- monoclinic Ni₃IrSi₄ (Pm): PBE lattice constant a 5.257 Å, lattice constant b 3.364 Å, lattice constant c 5.829 Å, density 7.744 g/cm³, mean distance to the nearest neighbour 2.323 Å, β of the conventional cell 90.02 °
- monoclinic Al₃ScO₆ (Cm), -0.5% biaxial strain in the (100) plane: PBE lattice constant a 10.96 Å, lattice constant b 2.945 Å, lattice constant c 6.353 Å, density 3.733 g/cm³, mean distance to the nearest neighbour 1.875 Å, shortest distance from Al to its first shell of neighbours 1.774 Å
- Rb2Pd3Se4 (Fddd), +0.5% uniaxial strain along [010]: r²SCAN lattice constant a 6.387 Å, lattice constant b 11.22 Å, lattice constant c 27.57 Å, density 5.418 g/cm³, mean distance to the nearest neighbour 2.737 Å, shortest distance from Pd to its first shell of neighbours 2.467 Å [measured: Rb2Pd3Se4 (orthorhombic Fddd, layered kagome): a = 11.075, b = 27.094, c = 6.355 Å (powder XRD, on the paper's own axes)]
- tetragonal TiZrBa₂O₆ (P4/mmm), at 6 GPa: PBEsol lattice constant a 4.055 Å, lattice constant c 8.042 Å, density 6.402 g/cm³, mean distance to the nearest neighbour 2.149 Å, shortest distance from Ba to its first shell of neighbours 2.800 Å, longest distance from Ba to its first shell of neighbours 2.911 Å
- hexagonal Pb₂KPBr₂ (P-6m2), at 2 GPa: PBEsol lattice constant a 4.072 Å, lattice constant c 11.93 Å, density 6.243 g/cm³, mean distance to the nearest neighbour 3.006 Å, mean distance from the Br site to its 6 nearest neighbours 3.184 Å
- trigonal GeSn₂ (P-3m1), at 3 GPa: PBE lattice constant a 4.399 Å, lattice constant c 10.81 Å, density 5.681 g/cm³, mean distance to the nearest neighbour 2.645 Å, shortest distance from Ge to its first shell of neighbours 2.631 Å, longest distance from Ge to its first shell of neighbours 2.672 Å
- monoclinic W₂Ta₂S₅Se₃ (Cm): PBE+D3(BJ) lattice constant a 25.13 Å, lattice constant b 3.281 Å, lattice constant c 5.680 Å, density 8.194 g/cm³, mean distance to the nearest neighbour 2.454 Å, β of the conventional cell 102.8 °
- orthorhombic AgNb (Cmmm): PBEsol lattice constant a 3.333 Å, lattice constant b 4.262 Å, lattice constant c 4.771 Å, density 9.838 g/cm³, mean distance to the nearest neighbour 2.705 Å, shortest distance from Ag to another atom 2.705 Å